r2SCAN run on SrCaCd4Sb4 (space group C2/m), (010) surface, 7.0 Å film (remark: doubtful: it includes the strain energy of another functional's geometry) finished: E_surf = 0.56 J/m^2
PBEsol+D3(BJ) run on rutile GeO2 (space group P42/mnm), (101) surface, 9.7 Å film finished: CBM depth below vacuum = 5.73 eV
PBE run on GeSi2N4 (space group P21/m), indium substituting for germanium, 1/4 substitution (remark: doubtful: the moment doesn't fit the electron count, so bands are partly filled on this k-mesh) finished: net spin magnetization integrated over the cell = 0.733 μ_B, max. atomic spin moment ms = 0.220 μ_B
EAM (force field) run on PdAu2 (space group I4/mmm), (001) surface, 6.0 Å film finished: E_surf = 1.10 J/m^2
HSE06 run on HZO (HfZrO4) (space group P21) finished: computed lowest direct band-gap energy E_dir = 5.909 eV
MACE-MPA-0 (machine-learned potential) run on tin dioxide (SnO2) (space group P3121), (0001) face, t_film = 6.3 Å finished: E_surf = 0.62 J/m^2
PBEsol run on HgSnN2 (space group R3m) finished: E_f = 0.58 eV/atom
PBE run on Ru2Pt2NiAl5 (space group P4mm), neutral vacant ruthenium site (next to 8 Al, 1 Pt and 5 Ru), 40-atom host supercell, chemical potentials taken from the elemental phases finished: E_form = 1.50 eV
r2SCAN run on Bi3SbSe3Te3, iodine substituting for selenium (next to 3 Bi) in a sheet, 1/6 substitution finished: a = 4.392 Å, cell parameter along the b axis = 7.406 Å, distance between the outermost atomic planes = 7.564 Å, mean dopant–neighbour distance over the 3 closest atoms = 3.266 Å, relative variation of the area per atom = 3.562 %
PBE run on bismuth disulfide (BiS2) (space group C2/m), (001) face, t_film = 22.0 Å finished: average distance from each atom to its closest neighbor = 2.430 Å, slab thickness between the outermost nuclei = 22.17 Å, shortest nearest-neighbor distance = 2.079 Å
MACE-MPA-0 (machine-learned potential) run on tetratantalum hafnium pentacarbide (HfTa4C5) (space group R-3m) finished: Hill-averaged shear modulus GH = 222.4 GPa, Hill-averaged Young's modulus = 554.4 GPa, C11 = 647.7 GPa, C12 = 208.8 GPa, C13 = 234.0 GPa, C33 = 633.1 GPa; vs experimental value: HfTa4C5 (Fm-3m): Young's modulus 459 GPa (ceramic, hot-pressed, 6.6% porosity)
revPBE run on MoRu(11-20) surface (space group P-6m2), t_film = 12.3 Å finished: work function = 4.12 eV
r²SCAN+D3(BJ) run on 4H-zinc sulfide (space group P63mc), indium substituting for zinc (site 1 of 2), 25% In doping finished: computed largest energy gap near the Fermi level = 0.809 eV, computed energy separation between the highest filled and lowest empty states = 0.000 eV; vs experimental value: undoped ZnS (4H, P63mc): band gap 3.85 eV
HSE06@PBE run on bismuth telluroiodide (BiTeI) (space group P3m1) finished: computed energy gap = 1.66 eV; vs experimental value: band gap 0.36 eV (trigonal polar layered, optical spectroscopy)
RPBE run on B1 indium phosphide(001) surface, t_film = 10.9 Å finished: D(E) averaged from about 0.2 eV below to about 0.2 eV above EF = 0.464 states/eV per atom
PBEsol run on HfZrTi2O8 (space group P422) finished: electron effective mass = 2.98 m_0
AM05 run on PbSi4Ge5 (space group I-4m2), (100) surface, 6.1 Å film (remark: doubtful: it includes the strain energy of another functional's geometry) finished: E_surf = 0.82 J/m^2
LDA run on BaZrAg2Sb4 (space group P4mm), Hf substituting for Zr, 1 in 4 finished: a = 4.250 Å, c = 10.95 Å, mean dopant–neighbour distance over the 12 closest atoms = 3.167 Å, relative change in mean atomic volume = -0.133 %
PBE run on NaLiTaNbO6 (space group R3) finished: bulk modulus B0 = 58 GPa
PBE+D3(BJ) run on Hf2ZrS5Se (space group P3m1), I substituting for Se, 1 in 4 finished: substitution energy = 0.20 eV
PBE run on Al3GaO6 (space group R3), Si substituting for Ga, 1 in 4 finished: substitution energy = 1.45 eV
PBEsol+D3(BJ) run on In2AlSb3(100) surface (space group I-4m2), t_film = 4.6 Å finished: E_surf = 0.66 J/m^2
PBEsol run on Co3Au (space group Pm-3m) finished: D(E) averaged from about 0.4 eV below to about 0.4 eV above EF = 1.115 states/eV per atom, spin polarization near the Fermi level = -74.50 %, Hill-averaged shear modulus GH = 107.1 GPa, Hill-averaged Young's modulus = 275.4 GPa, maximum phonon frequency at Γ (simulation cell) = 238.3 cm-1, max. atomic spin moment ms = 1.683 μ_B
GFN1-xTB (tight binding) run on hexagonal-diamond germanium, neutral single vacancy, 36-atom host supercell, chemical potentials taken from the elemental phases finished: E_form = 0.77 eV; vs experimental value: Ge (Fd-3m): vacancy formation energy 192.9 kJ/mol
HSE06@PBE run on HfGeO4 (space group Cmmm) finished: computed energy gap = 3.22 eV
r²SCANh run on Cs2AuCuO2(010) surface (space group C2/m), t_film = 8.7 Å finished: computed lowest direct band-gap energy E_dir = 1.720 eV
HSE06 run on Al2PAs(11-20) surface (space group R3m), t_film = 11.8 Å finished: ionisation energy = 5.97 eV
SevenNet-l3i5 (machine-learned potential) run on ThB2C (space group R-3m), phosphorus substituting for boron, 1/12 substitution finished: substitution energy = 0.26 eV
PBE run on Hf2CSn MAX phase (space group P63/mmc), neutral Sn-on-Hf antisite, 32-atom cell finished: D(E) averaged from about 0.4 eV below to about 0.4 eV above EF = 0.324 states/eV per atom
SevenNet-0 (machine-learned potential) run on Ta2VC3 (space group I4/mmm), neutral vacant vanadium site, 30-atom host supercell, chemical potentials taken from the elemental phases finished: E_form = 3.52 eV
MACE-MPA-0 (machine-learned potential) run on WMo3Se8 (space group P-6m2), neutral vacant selenium site (site 3 of 4), 36-atom host supercell, chemical potentials taken from the elemental phases (remark: doubtful: it includes the strain energy of another functional's geometry) finished: E_form = 2.19 eV
PW91 run on Mn4SbAs3 (space group P-6m2) (remark: doubtful: it includes the strain energy of another functional's geometry) finished: E_f = -0.15 eV/atom